Computed values

compound & space group & case & theory & remark & result & expt. \\
\hline
AsCu$_{2}$PSi$_{2}$Zr$_{2}$ & P4mm & neutral vacancy on the arsenic sublattice (V$_{\mathrm{As}}$), 32-atom cell, from the pure elements & DFT (PBEsol) & - & formation energy 2.3 eV & - \\
AsLaSbY & R3m & (11$\bar{2}$0) slab, 6.5 Å film & hybrid DFT (HSE06) & - & ionization potential 3.8 eV & - \\
Ca$_{2}$Cu$_{2}$Ga & C2/c & (010) slab, 5.6 Å film & DFT (PBEsol) & - & electronic density of states near the Fermi level (within about 0.2 eV) 0.677 states/eV per atom & - \\
CoPt$_{2}$ & I4/mmm & (110) slab, 9.6 Å film & hybrid DFT (HSE06) & - & electronic density of states near the Fermi level (within about 0.2 eV) 0.306 states/eV per atom; electron spin polarization in an energy window around E$_{F}$ -13.96 %; maximum local spin moment 2.607 Bohr magnetons & - \\
GaMg$_{4}$Zn & P4/mmm & (110) slab, 9.2 Å film & r2SCAN+rVV10 & - & E$_{surf}$ 0.8 J/m^2 & - \\
Hf$_{3}$Si$_{2}$ & P4/mbm & cadmium atom occupying a hafnium lattice site (Cd$_{\mathrm{Hf}}$) (4-fold site), 16.7% Cd & optPBE-vdW & - & electronic density of states near the Fermi level (within about 0.4 eV) 0.432 states/eV per atom & - \\
BiMnO$_{5}$V & P1 & copper atom occupying a manganese lattice site (Cu$_{\mathrm{Mn}}$), 1 in 4 & DD-r2SCANH & - & computed max. energy gap near E$_{F}$ 2.973 eV; computed occupied-unoccupied gap 2.973 eV; net magnetic moment of the simulation cell (spin only) 4 Bohr magnetons; maximum local spin moment 4.373 Bohr magnetons & undoped BiMnO5V (P-1): band gap 1.8 eV (powder, diffuse reflectance) \\
Fe$_{2}$Ni$_{3}$Pt$_{4}$ & C2/m & - & DFT (PBEsol) & - & electronic density of states near the Fermi level (within about 0.4 eV) 1.081 states/eV per atom; electron spin polarization in an energy window around E$_{F}$ -31.32 %; maximum local spin moment 2.972 Bohr magnetons & - \\
CoFe$_{5}$Pt$_{4}$ & Pmmm & (110) slab, 4.3 Å film & vdW-DF2 & - & electronic density of states near the Fermi level (within about 0.2 eV) 1.054 states/eV per atom; electron spin polarization in an energy window around E$_{F}$ -59.00 %; maximum local spin moment 3.006 Bohr magnetons & - \\
ilmenite magnesium metatitanate & - & zinc atom occupying a titanium lattice site (Zn$_{\mathrm{Ti}}$), 1 in 8 & DFT (PBEsol) & - & net magnetic moment of the simulation cell (spin only) 1.999 Bohr magnetons; maximum local spin moment 0.257 Bohr magnetons & - \\
As$_{2}$LaNi & P4/nmm & (100) slab, 7.9 Å film & BLYP & - & electronic density of states near the Fermi level (within about 0.2 eV) 0.767 states/eV per atom & - \\
Co3PtCu3 & R3m & (11-20) surface, 5.1 Å film & DFT (PBEsol) & - & E$_{surf}$ 2.2 J/m^2 & - \\
InGaZnO4 & R3m & Nb substituting for In, 1 in 4 & DFT (r2SCAN) & doubtful: the moment doesn't fit the electron count, so bands are partly filled on this k-mesh & net magnetic moment of the simulation cell (spin only) 1.508 Bohr magnetons; maximum local spin moment 0.858 Bohr magnetons & - \\
Al$_{5}$FeMn$_{4}$ & P4/mmm & - & hybrid DFT (HSE06) & doubtful: the cells may be in different spin or electronic states, so their differences needn't come from the stated change & net magnetic moment μ 1.3 μB/atom & - \\
HfMoS$_{2}$SeTe & Imm2 & - & DFT (LDA) & - & electronic density of states near the Fermi level (within about 0.4 eV) 0.571 states/eV per atom & - \\
SnSiGe2 & Pmm2 & - & hybrid DFT (HSE06) & - & computed max. energy gap near E$_{F}$ 0.321 eV; computed occupied-unoccupied gap 0.321 eV & - \\
Fe$_{8}$GaSc$_{3}$ & Cm & - & DFT (r2SCAN) & - & unit cell dimension a 8.564 Å; b-axis length 4.943 Å; lattice parameter c 8.549 Å & - \\
Mg4Pb4S7Se & C2/m & neutral Mg vacancy (next to 5 S and 1 Se), 32-atom cell, from the pure elements & PET-OMat-S (machine-learned potential) & - & formation energy 3.8 eV & - \\
HoCu2Si2 & I4/mmm & - & DFT (PBEsol) & - & electronic density of states near the Fermi level (within about 0.2 eV) 1.202 states/eV per atom; electron spin polarization in an energy window around E$_{F}$ -78.88 %; maximum local spin moment 3.667 Bohr magnetons & ordered moment 8.2 μB (for Ho) \\
AgCdCuSiTe$_{4}$ & I$\bar{4}$ & gallium atom occupying a cadmium lattice site (Ga$_{\mathrm{Cd}}$), 1 in 5 & DFT (r2SCAN) & doubtful & net magnetic moment of the simulation cell (spin only) 0.250 Bohr magnetons; maximum local spin moment 0.045 Bohr magnetons & - \\
GaAl4P2As3 & Cm & Ge substituting for Al (site 3 of 4), 1 in 12 & PET-MAD-S 1.6+D3(BJ) (machine-learned potential) & - & substitution energy 1.4 eV & - \\
C$_{4}$NbSiTi$_{2}$ & Pm & - & DFT (r2SCAN) & doubtful: a reported test of magnetic order or of stability may not show what is said of it & volume 12 Å3/atom & - \\
Ag$_{2}$CoCu$_{3}$ & P$\bar{3}$m1 & (10$\bar{1}$0) slab, 4.6 Å film & DFT (PBEsol) & - & work function 4.6 eV & - \\
Be$_{2}$Hf & P6/mmm & gallium atom occupying a beryllium lattice site (Ga$_{\mathrm{Be}}$), 1 in 24 & DFT (r2SCAN) & - & substitution energy -0.9 eV & - \\
NOY$_{2}$ & R$\bar{3}$m & carbon atom occupying a nitrogen lattice site (C$_{\mathrm{N}}$), 1 in 7 & MS-PBEl & - & electronic density of states near the Fermi level (within about 0.4 eV) 0.238 states/eV per atom & - \\
Cu2In2Sb & C2/m & - & DFT (PBEsol) & - & shortest nearest-neighbor distance 2.421 Å & - \\
dinickel silicide & Pmmn & neutral vacancy on the nickel sublattice (V$_{\mathrm{Ni}}$) (12-fold site), 36-atom cell, Si-rich & DFT (LDA) & doubtful: it includes the strain energy of another functional's geometry & formation energy 0.5 eV & - \\
Mo$_{4}$NbRu$_{2}$Ti & R$\bar{3}$m & (10$\bar{1}$0) slab, 5.1 Å film & DFT (r2SCAN) & - & average distance from each atom to its closest neighbor 2.468 Å; extent of the slab's atomic coordinates along the surface normal 4.651 Å; shortest nearest-neighbor distance 2.322 Å & - \\
Co$_{2}$Ir & C2/m & (001) slab, 5.8 Å film & DFT (r2SCAN) & - & work function 5.1 eV & - \\
D019 GeMn$_{3}$ & - & iridium atom occupying a germanium lattice site (Ir$_{\mathrm{Ge}}$), 1 in 6 & DFT (PBEsol) & - & substitution energy -0.2 eV & - \\
Au$_{5}$CoCu$_{2}$Sc$_{8}$ & I4/mmm & - & DFT (PBEsol) & - & volume 18 Å3/atom & - \\
FePdPt3 & Cm & - & EAM (force field) & - & volume 14 Å3/atom & - \\